{"formula": "PdH2S4O14", "sg": "#14", "xc": "r2SCAN+rVV10", "volume per atom [Å3/atom]": 12.0}
{"formula": "NaCuHfS3", "sg": "Cmcm", "xc": "HSE06", "theoretical minimum vertical gap between the valence and conduction bands [eV]": 1.61, "theoretical E_g^SOC [eV]": 1.57, "observed": "NaCuHfS3 (Pnma): band gap 1.5 eV (powder, diffuse reflectance)"}
{"formula": "NiSc2O5", "sg": "#2", "xc": "r2SCAN+U", "theoretical minimum vertical gap between the valence and conduction bands [eV]": 0.62}
{"formula": "MgCr(CO3)2", "sg": "P2/c", "xc": "r2SCAN+U+rVV10", "net magnetic moment μ [μ_B/atom]": 0.00}
{"formula": "Co2VO5", "sg": "#15", "xc": "r2SCAN+U", "volume per atom [Å3/atom]": 11.6}
{"formula": "Hf2Nb2Mn6GaAl", "sg": "#156", "case": "(10-11) surface plane", "xc": "r²SCAN", "surface formation energy [J m⁻²]": 2.30}
{"formula": "KNbSe2", "sg": "P63/mmc", "case": "(0001) surface", "xc": "r2SCAN+rVV10", "surface formation energy [J m⁻²]": 0.65}
{"formula": "Ba5CAs2", "sg": "#88", "xc": "r²SCAN", "theoretical E_gap [eV]": 0.00}
{"formula": "Fe2AlB2", "sg": "#55", "case": "(121) surface plane", "xc": "r²SCAN", "surface formation energy [J m⁻²]": 2.63}
{"formula": "SrIn4", "sg": "#139", "xc": "the learned potential PET-MAD, at its own relaxed structure and not DFT's", "volume V after geometry optimisation with a machine-learned force field [Å3/atom]": 29.00, "MLFF-predicted E_form after MLFF relaxation [eV per atom]": -0.413, "ΔE_MLIP vs. competing phases (all phases MLIP-relaxed) [meV atom⁻¹]": -14}
{"formula": "Si3PCl", "sg": "#11", "xc": "r2SCAN+rVV10", "density [g/cm^3]": 2.18, "decomposition energy (negative if stable) [meV atom⁻¹]": 81, "cohesion energy [eV per atom]": 4.22}
{"formula": "Cr2SnO5", "sg": "#15", "xc": "r2SCAN+U+rVV10", "theoretical E_gap [eV]": 1.78}
{"formula": "Sc6Ni8Ir8Si7", "sg": "#225", "xc": "r²SCAN", "E_f [eV per atom]": -0.79}
{"formula": "infinite-layer NdNiO2", "xc": "GGA-PBEsol", "density [g/cm^3]": 8.00, "decomposition energy (negative if stable) [meV atom⁻¹]": 169, "density of states at the Fermi energy [per eV per atom]": 0.22}
{"formula": "Mn4Ni3Al", "sg": "#44", "case": "(010) surface plane", "xc": "r²SCAN", "surface formation energy [J m⁻²]": 1.89}
{"formula": "LaTiSbS6", "sg": "#36", "xc": "r2SCAN+rVV10", "E_f [eV per atom]": -1.19}